Computed values

cubic boron arsenide (+1.6% uniaxial strain along [001]) was studied in PBEsol, where its isotropic aggregate V$_P$ equals 7.649 km s⁻¹, its transverse acoustic velocity v$_T$ in polycrystalline form equals 4.942 km s⁻¹ and its elastic Debye temperature θ$_D$ equals 675.1 K. Experiment gives unstrained BAs (zincblende, F-43m) a Debye temperature of 800 K.
Within PBEsol, ordered In$_{0.25}$Ga$_{0.75}$Sb [No. 215] is found to have an isotropic aggregate V$_P$ of 3.886 km s⁻¹, a transverse acoustic velocity v$_T$ in polycrystalline form of 2.186 km s⁻¹ and an elastic Debye temperature θ$_D$ of 232.9 K.
Within PBEsol, rocksalt sodium iodide is found to have an isotropic aggregate V$_P$ of 2.775 km s⁻¹, a transverse acoustic velocity v$_T$ in polycrystalline form of 1.551 km s⁻¹ and an elastic Debye temperature θ$_D$ of 160.4 K. In the lab, it shows a longitudinal speed of sound of 2.731 km/s (NaCl structure, polycrystal, derived from elastic constants and density, VRH average), a transverse speed of sound of 1.518 km/s (NaCl structure, polycrystal, derived from elastic constants and density, VRH average) and a Debye temperature of 156.1 K (NaCl structure, from elastic constants).
Within PBEsol, tetragonal germania (+4.5% biaxial strain in the (100) plane) is found to have an isotropic aggregate V$_P$ of 7.644 km s⁻¹, a transverse acoustic velocity v$_T$ in polycrystalline form of 4.495 km s⁻¹ and an elastic Debye temperature θ$_D$ of 692.4 K. When unstrained GeO2 (rutile, P42/mnm) is measured, the longitudinal speed of sound is 8.56 km/s (298 K) and the transverse speed of sound is 4.9 km/s (298 K). When unstrained GeO2 (tetragonal, P42/mnm) is measured, the Debye temperature is 870 K.
Within PET-MAD-S 1.6 (machine-learned potential), cesium platinum iodide (Cs$_2$PtI$_6$) [No. 225] is found to have an isotropic aggregate V$_P$ of 1.793 km s⁻¹, a transverse acoustic velocity v$_T$ in polycrystalline form of 1.049 km s⁻¹ and an elastic Debye temperature θ$_D$ of 99.33 K.
Within PET-OMAD-S (machine-learned potential), niobium monoxide (NbO) [No. 221] is found to have an isotropic aggregate V$_P$ of 7.307 km s⁻¹, a transverse acoustic velocity v$_T$ in polycrystalline form of 3.993 km s⁻¹ and an elastic Debye temperature θ$_D$ of 574.5 K. Measurements on NbO (Pm-3m) find a Debye temperature of 657 K (ordered defect NaCl, calorimetric, extrapolated to 0 K).
Within PET-OMAD-S (machine-learned potential), L21 ScPd$_2$Al is found to have an isotropic aggregate V$_P$ of 4.873 km s⁻¹, a transverse acoustic velocity v$_T$ in polycrystalline form of 2.146 km s⁻¹ and an elastic Debye temperature θ$_D$ of 288.3 K.
RuRh$_3$ [No. 221] was studied in PBEsol, where its isotropic aggregate V$_P$ equals 6.679 km s⁻¹, its transverse acoustic velocity v$_T$ in polycrystalline form equals 3.879 km s⁻¹ and its elastic Debye temperature θ$_D$ equals 538.5 K. In the lab, Rh0.75Ru0.25 (alloy, Fm-3m) shows a Debye temperature of 396.9 K (calorimetric, from 1.4 to 4.2 K data, low-temperature specific heat).
Within PBEsol, ZrSc$_3$Ru$_4$ [No. 229] is found to have an isotropic aggregate V$_P$ of 5.744 km s⁻¹, a transverse acoustic velocity v$_T$ in polycrystalline form of 3.016 km s⁻¹ and an elastic Debye temperature θ$_D$ of 397.9 K.
rocksalt magnesium sulfide (at 15 GPa) was studied in PET-OMAD-S (machine-learned potential), where its isotropic aggregate V$_P$ equals 9.352 km s⁻¹, its transverse acoustic velocity v$_T$ in polycrystalline form equals 5.199 km s⁻¹ and its elastic Debye temperature θ$_D$ equals 698.6 K.
aluminum antimonide (AlSb) (+1.5% biaxial strain in the (001) plane) was studied in PBEsol, where its isotropic aggregate V$_P$ equals 4.611 km s⁻¹, its transverse acoustic velocity v$_T$ in polycrystalline form equals 2.631 km s⁻¹ and its elastic Debye temperature θ$_D$ equals 281.5 K. In the lab, unstrained AlSb (F-43m) shows a longitudinal speed of sound of 4.91 km/s, a transverse speed of sound of 2.84 km/s and a Debye temperature of 292 K (referred to 0 K).
Within PBEsol, B3 zinc oxide (+1.5% biaxial strain in the (001) plane) is found to have an isotropic aggregate V$_P$ of 5.846 km s⁻¹, a transverse acoustic velocity v$_T$ in polycrystalline form of 2.626 km s⁻¹ and an elastic Debye temperature θ$_D$ of 386.8 K. Experiment gives unstrained ZnO (P63mc) a longitudinal speed of sound of 5.96 km/s (Voigt-Reuss-Hill average of measured elastic constants), a transverse speed of sound of 2.84 km/s (Voigt-Reuss-Hill average of measured elastic constants) and a Debye temperature of 416 K.